formula & space group & case & observed & functional & result \\
\hline
cubic K2SiH6 & #225 & - & - & HSE06 with spin-orbit coupling & HSE06 direct–fundamental gap difference including SOC 0.48 eV; SOC-induced band gap narrowing (HSE06) 0.00 eV \\
orthorhombic BiRhCa & #62 & (010)-oriented surface & - & r²SCAN+rVV10 & work function Φ 3.69 eV \\
hexagonal AlScCO & #186 & - & - & Boltzmann equation in r²SCAN & r2SCAN BTE coherent share of κ_lat at 300 K 0.59 %; κ_L,max/κ_L,min (r2SCAN, 300 K) 1.17; lattice thermal conductivity along the least conductive direction at 300 K (r2SCAN) 23.81 W/mK; r2SCAN average phonon linewidth-to-frequency ratio at 300 K 0.9 %; Tr(κ_L)/3 at 300 K from DFT (r2SCAN) and the Boltzmann transport equation 26.45 W/mK \\
orthorhombic SnSrO3 & #62 & - & volume 13.07 Å³/atom (diffraction) & r²SCAN & cell volume per atom 13.2 Å^3/atom \\
BeB2C2 & Pmmn & - & - & r²SCAN & ΔH_f -0.15 eV per atom \\
tetragonal CdMgGe2P4 & #82 & - & - & r²SCAN, harmonic & lowest optical phonon frequency ω_opt(Γ) in r2SCAN (< 0 if imaginary) 83 cm-1; r2SCAN maximum zone-center phonon frequency without the nonanalytic correction 384 cm-1; lowest r2SCAN phonon frequency at zone-boundary points q = G/2 (negative if imaginary) 60 cm-1; frequency of the leading phonon instability in r²SCAN (negative, 0 if no mode is unstable) 0 cm-1; maximum phonon frequency (r2SCAN) 404 cm-1; phonon DOS centroid (r2SCAN) 238 cm-1 \\
CeMgSbN & P4/nmm & - & - & r²SCAN+rVV10 & compression modulus 66 GPa \\
Ir2ZrSi & Cmcm & - & - & r²SCAN & calculated bandgap 0.00 eV \\
trigonal Al2Co3Si & #164 & - & - & r²SCAN, from the optical spectrum & conduction-electron plasma energy 5.49 eV \\
orthorhombic NiTaSi & #62 & - & - & r²SCAN & cell volume per atom 13.2 Å^3/atom \\
cubic AlCo6Sc12 & #204 & - & - & r²SCAN, with independent particles & film extinction coefficient at 193 nm 1.88; Re(ñ) of the film at 193 nm 1.01 \\
tetragonal Ir2NdP2 & #129 & - & - & r²SCAN & shear modulus of elasticity 90 GPa; E 233 GPa \\
MgFeAl6Si2O12(BO3)2 & Pmc21 & - & - & r²SCAN+U with the gap of HSE06, with independent particles & film extinction coefficient at 193 nm 0.03; Re(ñ) of the film at 193 nm 1.82 \\
orthorhombic InZn2Ca6 & #71 & - & - & r²SCAN+rVV10 & imaginary part of the interband dielectric function averaged over 800–2500 nm 34.7; volume-normalized absorption cross-section of a small spherical particle in water, averaged over λ = 700–1350 nm 6.2 μm² per μm³; volume-normalized absorption cross-section of a small spherical particle in water, averaged over λ = 400–700 nm 38.6 μm² per μm³ \\
monoclinic InZnAgSe3 & #8 & - & - & G₀W₀@r²SCAN, with spin-orbit coupling where it matters, at 300 K & valence-band density of states mass from G₀W₀ 1.75 m₀ \\
trigonal Be2MgAs2 & #164 & - & - & HSE06 & ΔH_f -0.43 eV per atom \\
orthorhombic CoSc3Si2 & #62 & - & - & r²SCAN & second-largest principal plasma energy ħω_p as a fraction of the largest 0.76; solar absorptance α_s (flat surface) 47 %; visible light transmission (VLT) at 200 nm film thickness 0.00 %; plasmonic quality factor −ε_1/ε_2 at 555 nm 0.00; R at 555 nm 50 %; reflectivity difference ΔR between polarisations at λ = 555 nm 2 points \\
CuV2O6 & P-1 & - & - & r²SCANh & cell volume per atom 12.3 Å^3/atom \\
cubic Cd8Te7Se & #216 & - & - & r²SCAN+rVV10 & ΔH_f -0.54 eV per atom \\
monoclinic V3IrO9 & #15 & - & - & r²SCAN & crystal density 4.07 g/cm3; signed distance to the hull of all other phases (positive above) 4 meV per atom; atomisation energy per atom 5.76 eV per atom \\
Zn5Te4Se & R3m & - & - & r²SCAN & magnetic moment 0.00 Bohr magnetons per atom \\
hexagonal Bi2CuZr6 & #189 & - & - & phonons alone in r²SCAN, at 300 K & electronic mean free path ℓ at T = 300 K calculated with r²SCAN 3.4 nm \\
pyrochlore Pt2Sm2O7 & - & - & - & r²SCAN & crystal density 9.65 g/cm3; signed distance to the hull of all other phases (positive above) -100 meV per atom \\
monoclinic Sc6SeS5 & #12 & - & - & r²SCAN & electrical resistivity due to phonon scattering at 300 K in the direction of highest conductivity (r²SCAN plus any spin-orbit coupling correction) 37.55 μΩ·cm \\